{"compound": "orthorhombic Sn2Cd3Ag3", "space_group": "No. 25", "method": "GGA-PBEsol", "longest distance from Sn to its first shell of neighbours [Å]": 3.463}
{"compound": "rhombohedral Cr2RbKO3", "space_group": "No. 166", "method": "CHGNet 0.3.0 (machine-learned potential)", "remark": "without LO-TO splitting", "top optical phonon [cm-1]": 527}
{"compound": "orthorhombic VTi2ZrSi4", "space_group": "No. 47", "method": "DFT-LDA", "lowest optical phonon at the zone centre (negative if imaginary) [cm⁻¹]": 64.26}
{"compound": "monoclinic ordered Hf0.25Ti0.75O2", "space_group": "No. 3", "system": "+1% biaxial strain in the (001) plane", "method": "GFN1-xTB (tight binding)", "calculated smallest direct gap [eV]": 1.831}
{"compound": "GaPO4", "space_group": "I-4", "method": "GGA-PBE", "volume [Å³/atom]": 15.5, "observed": "GaPO4 (P3121): volume 12.60 Å³/atom (173 K, diffraction)"}
{"compound": "tetragonal AlZrC2", "space_group": "No. 123", "method": "PET-OMAD-S (machine-learned potential)", "remark": "without LO-TO splitting", "top optical phonon [cm-1]": 678}
{"compound": "cubic GeHfO4", "space_group": "No. 216", "method": "GGA-PBE", "calculated smallest direct gap [eV]": 4.596}
{"compound": "WHfO4", "space_group": "Cmmm", "system": "at 8 GPa", "method": "GGA-PBE", "volume [Å³/atom]": 11.8}
{"compound": "NbMo3S8", "space_group": "Pmm2", "system": "+1.2% biaxial strain in the (010) plane", "method": "PBE+D3(BJ)", "calculated band gap [eV]": 0.00}
{"compound": "Pb2NiN2", "space_group": "I4/mmm", "system": "at 8 GPa", "method": "rev-vdW-DF2", "volume [Å³/atom]": 15.4}
{"compound": "monoclinic ordered Mg1.5Zn1.5Al2N4", "space_group": "No. 5", "system": "+3% uniaxial strain along [010], other dimensions held", "method": "GGA-PBEsol", "remark": "doubtful", "hole mass (harmonic mean over directions) [m_e]": 1.194}
{"compound": "Ca2Ti4V2O13", "space_group": "C2/m", "method": "PBE+U", "largest spin moment on one atom [μB]": 1.870}